Simulation summary

At the SG4 level, a baryte-type cesium permanganate(001) slab (film 7.9 angstroms in thickness) shows a theoretical band gap of 2.4 eV. At the rVV10 level, monoclinic Al3 Ga1 Sn4 Te4 [No. 6] shows a theoretical band gap of 0.0 eV. At the r2SCAN+rVV10 level, trigonal Co2 Mo3 Ru1 Si3 [No. 156] shows a theoretical band gap of 0.0 eV. At the HSE03 level, rhombohedral La1 Rh1 Sr2 [No. 160] shows a theoretical band gap of 0.0 eV. When bulk Al (Fm-3m) is measured, the band gap is 0 eV (a metal, no gap). At the BLYP level, a hcp aluminum(10-11) slab [No. 194] (film 10.9 angstroms in thickness) shows a theoretical band gap of 0.0 eV. According to N12, a (101) film of Ca5Ag4Zn (about 7 Å thick ({510} on the underlying cubic axes), with Li for the outermost Ag) has a theoretical band gap of 0.0 eV. At the vdW-DF-cx level, orthorhombic Rh1 Ta1 Zn2 [No. 35] shows a theoretical band gap of 0.0 eV. At the DFT-HSE06 level, hexagonal Ir3 Ti1 [No. 194] shows a theoretical band gap of 0.0 eV. In the lab, SrTa2O6 (Pnma) shows a band gap of 4.4 eV (powder, diffuse-reflection absorption spectroscopy). At the r2SCAN+rVV10 level, SrTa2O6 [C2/m] shows a theoretical band gap of 4.7 eV. According to DFT-PBEsol, a monoclinic Mo8 Ta3(001) slab [No. 12] (film 11.9 angstroms in thickness) has a theoretical band gap of 0.0 eV. According to TASK, tetragonal Ba1 Ca2 Pb1 Te4 [No. 123] has a theoretical band gap of 2.1 eV. At the DFT-HSE06 level, a tetragonal In2 La1 Ni9(100) slab [No. 127] (film 4.1 angstroms in thickness) shows a theoretical band gap of 0.0 eV.